| formula | space group | case | functional | result | measured |
|---|---|---|---|---|---|
| ZnCd2S3 | I-4m2, tetragonal | - | Stillinger-Weber (force field) | cell volume per atom 23.0 A^3/atom | - |
| NbTaN2 | P-6m2, hexagonal | neutral Nb_Ta, 48-atom cell | DFT-PBEsol | electronic DOS in a window of about ±0.4 eV centered on the Fermi energy 0.191 states/eV per atom | - |
| CdMgTe2 | P3m1 | (11-20) surface, 9.1 Å film | DFT-PBEsol | calculated direct band gap 2.066 eV | - |
| Ga3Al3As4Sb2(0 1 0) | Cm, monoclinic | 18.8 Å film | DFT-r2SCAN | calculated direct band gap 1.052 eV | - |
| GeSb2Se2Te2 | R3m, rhombohedral | sheet, 1 layer | rVV10 | average electron effective mass 0.10 m_e | - |
| Ni2TlS2 | I4/mmm | - | DFT-PBEsol | cell volume per atom 17.3 A^3/atom | volume 18.36 Å³/atom (diffraction) |
| SnS2 | I-42d | (110) surface, 12.2 Å film | DFT-PBEsol | γ_surf 0.59 J m⁻² | - |
| Sn3S2Se4 | Cm | - | HSE06@PBE | calculated direct band gap 1.299 eV | - |